orthorhombic MgCuP (space group Pnma, no. 62), Pb_Cu, 1 in 8 by DFT-PBE => ΔE_sub 3.27 eV
rutile MnF2 (space group P42/mnm), neutral H interstitial, 24-atom cell by DFT (r2SCAN) (remark: doubtful: the cell's symmetry or starting geometry may have kept it from a lower structure) => largest displacement of a host atom 0.611 Å
calcium dicarbide-II(010) surface, 6.1 Å film by DFT (r2SCAN) => mean distance to the closest neighbouring atom 1.664 Å, distance between the top and bottom atomic planes of the slab 4.823 Å, shortest interatomic contact 1.251 Å
H4FeMnO4 (space group P2/m), sheet, 1 layer by rVV10 (remark: not the ground state) => vertical height h between the lowest and highest atoms 4.055 Å, a-axis length 3.297 Å, lattice parameter b 5.736 Å
Hf4CN3 (space group Cmmm) by DFT-PBE => a-axis length 6.473 Å, lattice parameter b 9.150 Å, lattice constant c 3.236 Å
LiAl, (110) film, about 11 Å thick, with Zn for the outermost Li by DFT-PBE (remark: doubtful) => vertical height h between the lowest and highest atoms 9.651 Å
trigonal MgZn3O4 (space group P3m1, no. 156), N_O (site 1 of 4), 1 in 16 by DFT-PBE (remark: doubtful: the moment doesn't fit the electron count, so bands are partly filled on this k-mesh) => computed largest spacing between adjacent energy levels near the Fermi level 0.793 eV, computed HOMO-LUMO gap 0.000 eV [measured: Mg0.25Zn0.75O (alloy, wurtzite, P63mc): band gap = 3.8 eV (film, 300 K, optical absorption)]
PtNiSi2 (space group Pmc21), (010) surface, 11.7 Å film by DFT (LDA) => density of states at the Fermi level 0.581 states/eV per atom
InGaSb2 (space group Pmn21), (100) surface, 8.8 Å film by DFT (r2SCAN) => ionization potential 4.97 eV
C49 zirconium disilicide(001) surface, 3.7 Å film by PET-OMat-S (machine-learned potential) => surface energy per unit area 1.53 J m-2
rock-salt NbC (space group Fm-3m), (001) surface, 9.0 Å film by DFT (LDA) (remark: doubtful: it includes the strain energy of another functional's geometry) => surface energy per unit area 1.85 J m-2 [measured: NbC (Fm-3m): mean surface energy = 2.35 J/m²]
monoclinic Sb4Se3Te3 (space group Pm, no. 6), nanosheet, 2 layers by PBE+D3(BJ) (remark: doubtful) => ionization potential 5.18 eV